First-principles data

rutile IrO2(100) slab, 6.8 Å thick layer by PBE → D(E) averaged from about 0.2 eV below to about 0.2 eV above E_F 0.832 states/eV per atom
Ru2TaTi(110) slab (space group P4/mmm), 8.7 Å thick layer by WC → D(E) averaged from about 0.2 eV below to about 0.2 eV above E_F 0.667 states/eV per atom
NiCoGeSi(100) slab (space group P21), 9.2 Å thick layer by r2SCAN → D(E) averaged from about 0.2 eV below to about 0.2 eV above E_F 0.610 states/eV per atom
NbMoAs2 (space group P-6m2), (11-20) surface, 4.8 Å film by PBEsol → D(E) averaged from about 0.2 eV below to about 0.2 eV above E_F 0.700 states/eV per atom
TaSTe (space group R3m), sheet, 3 layers thick by LDA → D(E) averaged from about 0.2 eV below to about 0.2 eV above E_F 0.738 states/eV per atom
Pb2Rh(101) slab (space group I4/mcm), 11.2 Å thick layer by PBE → D(E) averaged from about 0.2 eV below to about 0.2 eV above E_F 0.672 states/eV per atom
TiZrSiGe(010) slab (space group P21/m), 5.6 Å thick layer by PBEsol (remark: doubtful) → D(E) averaged from about 0.2 eV below to about 0.2 eV above E_F 0.439 states/eV per atom
TaHfN2(11-20) slab (space group P-6m2), 9.0 Å thick layer by r2SCAN → D(E) averaged from about 0.2 eV below to about 0.2 eV above E_F 0.421 states/eV per atom
LiZn3 (space group P63/mmc), (0001) surface, 4.4 Å film by LDA → D(E) averaged from about 0.2 eV below to about 0.2 eV above E_F 0.433 states/eV per atom
CrTi2Si6(001) slab (space group C222), 12.9 Å thick layer by PBEsol (remark: doubtful) → D(E) averaged from about 0.2 eV below to about 0.2 eV above E_F 0.660 states/eV per atom
CuCo (space group P-6m2) by PBEsol → D(E) averaged from about 0.2 eV below to about 0.2 eV above E_F 1.038 states/eV per atom, Fermi velocity averaged over the Fermi surface 3.126 10⁵ m/s, near-E_F spin polarization -66.32 %, Hill-averaged shear modulus G_H 73.26 GPa, Hill-averaged Young's modulus 195.5 GPa, elastic constant C11 333.0 GPa
ScHf5 (space group P-62m), (10-10) surface, 4.8 Å film by PBE → D(E) averaged from about 0.2 eV below to about 0.2 eV above E_F 1.335 states/eV per atom
Al2CuMg (space group Cmcm) by PBEsol → D(E) averaged from about 0.2 eV below to about 0.2 eV above E_F 0.276 states/eV per atom
tetrataenite (NiFe) by LDA → D(E) averaged from about 0.2 eV below to about 0.2 eV above E_F 0.719 states/eV per atom, Fermi velocity averaged over the Fermi surface 4.047 10⁵ m/s, near-E_F spin polarization -21.56 %, largest local magnetic moment (spin contribution) 2.434 μ_B [experiment: NiFe (alloy, Fm-3m): ordered moment 2.6 μB (for Fe, neutron diffuse scattering)]
2H-Ag by SCC-DFTB (tight binding) → D(E) averaged from about 0.2 eV below to about 0.2 eV above E_F 0.354 states/eV per atom, Fermi velocity averaged over the Fermi surface 11.10 10⁵ m/s
TaSnSe4 (space group C2/m), sheet, 1 layer by PBE+D3(BJ) → D(E) averaged from about 0.2 eV below to about 0.2 eV above E_F 0.280 states/eV per atom
AlCrB3(010) slab (space group Cm), 8.8 Å thick layer by PBEsol (remark: doubtful) → D(E) averaged from about 0.2 eV below to about 0.2 eV above E_F 0.405 states/eV per atom
Ta2Te (space group P4/nmm), sheet, 2 layers thick by r2SCAN → D(E) averaged from about 0.2 eV below to about 0.2 eV above E_F 0.683 states/eV per atom
Si9C(11-20) slab (space group R3m), 5.5 Å thick layer by r2SCAN → D(E) averaged from about 0.2 eV below to about 0.2 eV above E_F 0.296 states/eV per atom
Zn2Cu5(11-20) slab (space group R-3m), 6.6 Å thick layer by r2SCAN → D(E) averaged from about 0.2 eV below to about 0.2 eV above E_F 0.371 states/eV per atom
L12 TaCo3 (space group Pm-3m), (111) surface, 4.1 Å film by r2SCAN → D(E) averaged from about 0.2 eV below to about 0.2 eV above E_F 1.613 states/eV per atom
GeGa2Te4 (space group R3m), sheet, 2 layers thick by LDA (remark: doubtful: the k-mesh, or the interpolation on it, may be too coarse) → D(E) averaged from about 0.2 eV below to about 0.2 eV above E_F 0.236 states/eV per atom
SnMn3(0001) slab (space group P63/mmc), 4.2 Å thick layer by PBE → D(E) averaged from about 0.2 eV below to about 0.2 eV above E_F 1.335 states/eV per atom, near-E_F spin polarization 15.93 %, largest local magnetic moment (spin contribution) 2.685 μ_B
PdSe2(010) slab (space group Pa-3), 9.5 Å thick layer by PBE → D(E) averaged from about 0.2 eV below to about 0.2 eV above E_F 0.409 states/eV per atom